Simulation summary

Task: estimate the r²SCAN result for NaMgSb (F-43m, cubic).
Answer: r2SCAN starting-point direct band gap 1.72 eV

Task: estimate the r²SCAN result for defect chalcopyrite CdIn2Te4.
Answer: r2SCAN starting-point direct band gap 1.35 eV
Experimentally, it has a smallest direct gap of 1.25 eV (293 K, unpolarized, optical absorption).

Task: estimate the r²SCAN result for wolframite-type InVO4.
Answer: r2SCAN starting-point direct band gap 1.99 eV

Q: What does r²SCAN give for MgMo3S4 (P1, triclinic)?
A: The r2SCAN starting-point direct band gap is 1.50 eV.

Task: estimate the r²SCAN result for δ-GaSe (P63mc).
Answer: r2SCAN starting-point direct band gap 1.49 eV
As measured, GaSe (P63mc) has a band gap of 3.5 eV (film, 1 layer, 77 K, scanning tunnelling spectroscopy).

Q: What does r²SCAN give for Ag2Te (Cmcm, orthorhombic)?
A: The r2SCAN starting-point direct band gap is 0.80 eV.

Task: estimate the r²SCAN result for chalcopyrite CuGaTe2 (I-42d).
Answer: r2SCAN starting-point direct band gap 0.80 eV
As measured, it has a band gap of 1.2 eV.

Q: What does r²SCAN give for Hg3AsBr3 (P-3m1, trigonal)?
A: The r2SCAN starting-point direct band gap is 1.02 eV.

Q: What does r²SCAN give for InCl (Cmcm)?
A: The r2SCAN starting-point direct band gap is 1.30 eV.

Task: estimate the r²SCAN result for Ge3Se2Br2 (P2_1, monoclinic).
Answer: r2SCAN starting-point direct band gap 1.24 eV